Simulation summary

With DFT (r2SCAN), we obtain for Sr3CoCrO6 in #167 a largest spin moment on one atom of 2.850 μB.

With DFT-PBE, we obtain for Ruddlesden–Popper Sr2FeO3F (biaxial ε∥ = +1%, (001) plane) a largest spin moment on one atom of 3.509 μB and a mean in-plane stress, positive in tension of 1.868 GPa.

In the lab, LiCoF4 (P21/c) shows an ordered moment of 3.62 μB (for Co, at 2 K, by neutron diffraction, on a powder). With DFT-PBE, we obtain for LiCoF4 in P21/c (-1% uniaxial strain along [100]) (remark: not the ground state) a largest spin moment on one atom of 2.940 μB, an energy relative to the unstrained cell of 0.197 meV/atom and a uniaxial stress, positive in tension of -0.552 GPa.

With hybrid DFT (HSE06), we obtain for MnNiF4 in #65 a largest spin moment on one atom of 4.619 μB.

Calculations on KTiSSe in #25 with hybrid DFT (HSE06) yield a largest spin moment on one atom of 0.805 μB.

When NiO (R-3m) is measured, the ordered moment is 2 μB (rhombohedral, for Ni, neutron diffraction). Calculations on NiO in R-3m with PBEsol+U yield a largest spin moment on one atom of 1.625 μB.

Calculations on Ti3CoAl2C in #227 with DFT-PBE yield a largest spin moment on one atom of 0.000 μB.

With revTPSS, we obtain for CdMnSe2 in #8 a largest spin moment on one atom of 4.187 μB.

Calculations on iron aluminate spinel (+2% [110] uniaxial strain) with DFT-PBE yield a largest spin moment on one atom of 3.485 μB, an energy relative to the unstrained cell of 2.272 meV/atom and a uniaxial stress, positive in tension of 3.997 GPa.

With LAK, we obtain for La2RuScO6 in #123 (at 3 GPa) (remark: doubtful) a largest spin moment on one atom of 0.771 μB.

Calculations on K2FeAs2O7 in #113 with DFT (r2SCAN) yield a largest spin moment on one atom of 3.630 μB.

As measured, CoSO4 (CrVO4 type, Cmcm) has an ordered moment of 3.3 μB (for Co). With r2SCAN+rVV10, we obtain for cobalt sulfate in #63 (in the ferromagnetic phase) a largest spin moment on one atom of 2.731 μB.

Calculations on Ni2FeNbO6 in #146 with PBE+U yield a largest spin moment on one atom of 4.280 μB.

Calculations on V3W6Co3C2 in #44 with DFT-PBE yield a largest spin moment on one atom of 0.000 μB.

With HSEsol, we obtain for NbV3O8 in #12 a largest spin moment on one atom of 1.118 μB.

Calculations on ordered GdGe0.5Si1.5 in #62 with PBE+U yield a largest spin moment on one atom of 6.910 μB.

With DFT-PBE, we obtain for Mn2In2Al in Cmce a largest spin moment on one atom of 2.850 μB.

In experiments on NaFeF3 (Pnma), the ordered moment is 4.242 μB (for Fe, powder neutron diffraction). Calculations on sodium iron trifluoride in #63 (in the ferromagnetic phase) with PBE+U yield a largest spin moment on one atom of 3.799 μB.

With DFT (r2SCAN), we obtain for Ca3Mn2O7 in Cmcm a largest spin moment on one atom of 2.571 μB.

With DFT-PBE, we obtain for rubidium nickel fluoride in #221 a largest spin moment on one atom of 1.524 μB.

Calculations on CsKMnH6 in #216 with DFT-PBE yield a largest spin moment on one atom of 3.005 μB.

Calculations on Ca2LuNi3O7 in #47 with PBE+U yield a largest spin moment on one atom of 1.640 μB.

With DFT (r2SCAN), we obtain for Na2MnCl4 in Pbam (spins alternating (010) planes) a largest spin moment on one atom of 4.542 μB.

With DFT-PBE, we obtain for Mn2CoNi in Pmmm (+2.4% biaxial strain in the (010) plane, other dimensions held) a largest spin moment on one atom of 2.832 μB and a mean in-plane stress, positive in tension of 6.253 GPa.

With DFT-PBEsol, we obtain for a 2D form of ScFeCl6 (+2% in-plane biaxial strain) a largest spin moment on one atom of 3.848 μB, an energy relative to the unstrained cell of 2.252 meV/atom and a mean in-plane stress, positive in tension of 0.560 N/m.

Calculations on VMn2Si12 in #15 with DFT-PBE yield a largest spin moment on one atom of 0.610 μB.

In experiments on CsNiCl3 (P63/mmc), the ordered moment is 1.04 μB (for Ni, neutron scattering). Calculations on cesium nickel chloride in #166 with DFT-PBEsol yield a largest spin moment on one atom of 1.382 μB.

Calculations on SrFe2HfO6 in #146 (biaxial ε∥ = +1%, (0001) plane) with mBJ yield a largest spin moment on one atom of 4.033 μB.

With DFT-PBE, we obtain for CeNO4 in Cmcm a largest spin moment on one atom of 0.547 μB.

With DFT (r2SCAN), we obtain for Mn4CrB3O10 in #8 a largest spin moment on one atom of 4.560 μB.

With DFT-PBE, we obtain for Cr5S8 in #164 (at 2 GPa) (remark: doubtful) a largest spin moment on one atom of 2.507 μB.

When MnTe (P63/mmc) is measured, the ordered moment is 5 μB (NiAs type, for Mn). With DFT-PBEsol, we obtain for MnTe in P63/mmc a largest spin moment on one atom of 3.744 μB.